Calculated properties

FrLiS in Cmcm, #63
functional: r2SCAN meta-GGA
remark: without LO-TO splitting
top zone-centre optical mode: 676 cm⁻¹

AgInTe2 in P-4m2, #115
functional: rVV10
atomic volume: 35 Å^3/atom
experiment: AgInTe2 (I-42d): volume 33.02 Å³/atom (diffraction)

CaRuSn in P4/nmm
functional: r2SCAN meta-GGA
calculated density: 6.064 g/cc
mean nearest-neighbor separation: 2.790 angstrom
lattice parameter a: 4.554 angstrom
lattice constant c: 6.862 angstrom
mean distance between the calcium site and the 10 closest atoms: 3.225 angstrom

VW4 in R-3m
functional: DFT (PBEsol)
basal-plane ρλ: 8.647 10⁻¹⁶ Ω m²
c-axis resistivity–mean free path product: 9.285 10⁻¹⁶ Ω m²
ν_H: 0.302
longitudinal sound speed in the polycrystalline material: 5.287 km/s
shear sound speed (polycrystalline): 2.817 km/s
θ_D^el: 378.9 K

CaZn2GaAl in F222, #22
functional: r2SCAN meta-GGA
atomic volume: 19 Å^3/atom

InGa3N3As in Cm, #8, ε_biax = +3% in the (010) plane, all other strains zero
functional: DFT (PBEsol)
remark: without LO-TO splitting
top zone-centre optical mode: 546 cm⁻¹

Y2Hf2GeSi in P4mm, #99
functional: SOGGA11
calculated band gap: 0.0 eV

wurtz-stannite Ag2ZnSiS4
functional: r²SCAN+D4
orientationally averaged electronic relative permittivity ε_r,∞: 5.815
n_∞ (orientational average): 2.412

Lu2Si2O7 in C2/m, #12
functional: r²SCAN+D3(BJ)-ATM
ΔH_f: -3.5 eV atom⁻¹

YNiC2 in Amm2, #38
functional: PET-OMAD-S (machine-learned potential)
atomic volume: 12 Å^3/atom

Sc4HfTiIr6 in C2/m, #12, -1% biaxial strain parallel to (100)
functional: PET-OMat-S (machine-learned potential)
min. optical phonon freq. at Γ (imag. as negative): 65.55 cm⁻¹

MgCd2Sn2Te5 in I-4m2, #119
functional: HISS
conduction-band effective mass: 1.37 m₀